Compound; Space group; Case; Theory; V/N [Å3/atom]; experimental value
Ge3Si3C2; Pm; -; PET-MAD-S 1.6 (machine-learned potential); 16.2; -
SiGe7; P-4m2; uniaxial strain ε = -3% along [001]; GFN1-xTB (tight binding); 23.8; -
Zn2HgS2Te; I-4m2; under 3 GPa pressure; MACE-MPA-0+D3(BJ) (machine-learned potential); 23.4; -
MgZn5Se2Te4; P3m1; -; DFT (PBEsol); 26.8; -
C4H10N2O2; Pnma; biaxially strained by -0.8% in the (100) plane; r2SCAN+D3(BJ); 9.2; unstrained C4H10N2O2 (Pnma): volume 10.03 Å³/atom (293 K, diffraction)
Pb2TeS; P4/mmm; -; WC; 30.2; -
NaNbS2; P-6m2; -; HISS+SOC; 17.6; NaNbS2 (P63/mmc): volume 17.81 Å³/atom (diffraction)
M'-LuTaO4; P2/c; -2% biaxial strain in the (100) plane; r2SCAN meta-GGA; 11.6; unstrained LuTaO4 (P2/c): volume 11.92 Å³/atom (diffraction)